Computed values

According to vdW-DF-cx, PdZn in R-3m has a mean density of states in a window of roughly ±0.2 eV centred on EF of 0.374 states/eV per atom.
At the optB88-vdW level, TaSSe in P-6m2 (on the lattice of MoSSe) shows a mean density of states in a window of roughly ±0.2 eV centred on EF of 0.841 states/eV per atom.
According to PBEsol, Hg2Pb3Te5 in C2/m (under biaxial strain of +2.4% in the (100) plane) has a mean density of states in a window of roughly ±0.2 eV centred on EF of 0.311 states/eV per atom, a strain energy Es of 5.754 meV per atom and an average in-plane normal stress (+ tensile, − compressive) of 1.242 GPa.
According to PBE, α-Ti in P63/mmc (at 16 GPa) has a mean density of states in a window of roughly ±0.2 eV centred on EF of 0.983 states/eV per atom, a mean Fermi velocity ⟨vF⟩ of 2.913 10⁵ m/s, a direction-averaged Drude plasma frequency of 4.365 eV, an in-plane Drude plasma frequency of 4.276 eV, a bare c-axis plasma frequency ωp,c of 4.539 eV and a direction-averaged resistivity scaling figure of merit (ρ0λ) of 10.38 10⁻¹⁶ Ω m². Experiment gives Ti (P63/mmc) at ambient pressure a plasma energy of 2.52 eV (Drude fit by eye to infrared optical constants).
According to r2SCAN, TiTaN in P4/nmm (under biaxial strain of +0.5% in the (100) plane) has a mean density of states in a window of roughly ±0.2 eV centred on EF of 0.785 states/eV per atom, a strain energy Es of 0.732 meV per atom and an average in-plane normal stress (+ tensile, − compressive) of 1.784 GPa.
According to revPBE, a sheet of SnSSe (on the lattice of WSSe) has a mean density of states in a window of roughly ±0.2 eV centred on EF of 0.634 states/eV per atom.
At the r2SCAN level, TaSi3C4 in P3m1 shows a mean density of states in a window of roughly ±0.2 eV centred on EF of 0.292 states/eV per atom.
At the PBEsol level, MoSc2N2O2 in P-6m2 (constrained to the Y2MoN2O2 lattice) shows a mean density of states in a window of roughly ±0.2 eV centred on EF of 0.278 states/eV per atom and a maximum local spin moment of 0.675 Bohr magnetons.